* BaSrHf2O6 (space group Fm-3m, #225): DFT (PBE) cell volume per atom 14.6 Å³/atom
* MgZnSe2 (space group R3m): PET-OMAD-S+D3(BJ) (machine-learned potential) formation energy -0.87 eV/atom
* Eu4Ag3InAs4 (space group P-6m2, #187), at 1 GPa: DFT (LDA) (remark: doubtful) density of electronic states g(E) within roughly 0.4 eV on either side of the Fermi level 1.033 states/eV per atom, spin polarisation near the Fermi level 71.54 %
* Al4TeSeS2 (space group P3m1, #156): PBE+D3(BJ) hole conductivity effective mass (directional harmonic mean) 0.307 m₀
* HfNb2TiO8 (space group Pmm2, #25): DFT (PBEsol) volumetric mass density 7.257 g/cc, ⟨d_NN⟩ 1.999 Å, a-axis length 3.492 Å, cell parameter along the b axis 3.502 Å, cell parameter along the c axis 10.10 Å, average Nb-site bond length (4 nearest neighbors) 1.999 Å
* ScInN2 (space group P4/mmm), on the lattice of ScGaN2: DFT (PBEsol) ⟨d_NN⟩ 2.179 Å, average In-site bond length (6 nearest neighbors) 2.185 Å
* Co3NiSiGe (space group P3m1, #156): DFT (PBE) net magnetization 0.14 Bohr magnetons per atom
* ZrCo2 (space group Fd-3m, #227): DFT (PBEsol) cell volume per atom 13.1 Å³/atom; vs measured: volume = 13.89 Å³/atom (diffraction)